DFT results

Q: What does HSE06 give for K4Lu9Na5O18 [C2/m]?
A: The computed band gap Eg is 5.37 eV.

Task: estimate the evGW0 result for BiBO3 (bismuth orthoborate) [P21/c].
Answer: computed band gap Eg 5.04 eV

Task: estimate the HSE06 result for pre-perovskite PTO.
Answer: computed band gap Eg 3.45 eV

Q: What does HSE06 give for Na2B3N3S [P321]?
A: The computed band gap Eg is 3.17 eV.

Q: What does PBE give for Al2Ge2La3 [Immm]?
A: The computed band gap Eg is 0.00 eV.

Task: estimate the HSE06 result for HP-bismuth(III) oxide.
Answer: computed band gap Eg 2.63 eV
Measurements on Bi2O3 (phase not stated) find a band gap of 2.8 eV (300 K, direct).

Q: What does r2SCAN+rVV10 give for As2AuLa [Pnma]?
A: The computed band gap Eg is 0.00 eV.

Q: What does HSE06 give for O8Te2Th5 [I4/mmm]?
A: The computed band gap Eg is 1.67 eV.

Task: estimate the HSE06+D3 result for Al2CuITe3 [Cm].
Answer: computed band gap Eg 2.02 eV

Task: estimate the r2SCAN result for antifluorite lithium oxide.
Answer: computed band gap Eg 5.74 eV
As measured, it has a band gap of 8.0 eV (single crystal).

Q: What does DD-RSH-CAM with spin-orbit coupling give for 2H-cadmium iodide?
A: The computed band gap Eg is 3.77 eV.
In experiments on it, the band gap is 3.48 eV (an indirect gap, at 77 K, by optical absorption, on a single crystal).

Q: What does r2SCAN give for Pr3Cu4Ge4 [Immm] (remark: 4f levels left out)?
A: The computed band gap Eg is 0.00 eV.